First-principles data

Rh4Sb2Sr (I4/mcm) by r2SCAN+rVV10 => maximum local magnetic moment 0.29 μ_B, μ_0M 0.11 T, magnitude of the spin polarisation of the Fermi-level density of states 23 %, lowest energy among non-FM spin configurations, referenced to FM 5 meV per magnetic atom
F5MgSb (P21/c) by the Bethe-Salpeter equation (on r2SCAN's bands) => BSE binding energy of the lowest singlet exciton 1.278 eV, E(first bright exciton) − E(S_1) 364 meV, splitting between the lowest singlet and the first non-dark singlet 364 meV, first bright exciton's total oscillator strength 3.25 per nm³, lowest bright exciton oscillator strength for optimally polarised light 9.7 per nm³, singlet–triplet energy gap ΔE_ST 1298.7 meV
Bi2GeTe4 (R-3m) by r2SCAN meta-GGA => EPC constant λ at an n-type doping level of 0.05 electrons/atom (r2SCAN) 0.59, Allen-Dynes logarithmic average frequency ω_ln for n-type doping of 0.05 carriers per atom, calculated with r2SCAN 6.0 meV, r2SCAN superconducting transition temperature from anisotropic theory with 0.05 added electrons per atom 1.4 K, r2SCAN-calculated critical temperature for superconductivity at an electron doping level of 0.05 per atom 1.3 K
Ba3O7V2 (I4/mmm) by r2SCAN meta-GGA => density ρ 6.28 g/cc, decomposition energy (negative if stable) 55 meV atom⁻¹, cohesion energy 5.89 eV atom⁻¹
AgGaMgTe3 (C2221) by r2SCAN+rVV10 => density ρ 5.19 g/cc, decomposition energy (negative if stable) 15 meV atom⁻¹, cohesion energy 3.12 eV atom⁻¹
K2NaInAs2 (Ibam) by r2SCAN+rVV10 => atomic volume 28.7 Å³/atom [measured: volume 29.26 Å³/atom (diffraction)]
CaP2Zn2 (P-3m1) by r2SCAN meta-GGA => atomic volume 19.0 Å³/atom [measured: volume 19.31 Å³/atom (diffraction)]
CuGdSb2 (P4/nmm) by r2SCAN meta-GGA => atomic volume 23.2 Å³/atom
ordered Mg0.25Cd0.5Zn0.25Te (I-42m) by r2SCAN meta-GGA => bulk modulus 42 GPa
CaMg2N2 (P-3m1) by r2SCAN+rVV10 => largest longitudinal-mode acousto-optic figure of merit 5.45 10⁻¹⁵ s³/kg, max. Brillouin FOM (n⁷p²/ρv) 54.0 10⁻⁹ m² s/kg, mean refractive index change per unit pressure -4.27 10⁻³ per GPa, maximum stress-optic coefficient 8.40 per TPa
AgCdAlTe3 (C222) by HSE06 hybrid DFT => theoretical smallest direct gap 1.59 eV, density ρ 5.41 g/cc, decomposition energy (negative if stable) 16 meV atom⁻¹
CuAu-ordered AgInSe2 (P-4m2) by HSE06 hybrid DFT => theoretical band gap 0.73 eV [measured: AgInSe2 (chalcopyrite, I-42d): band gap 1.24 eV (direct)]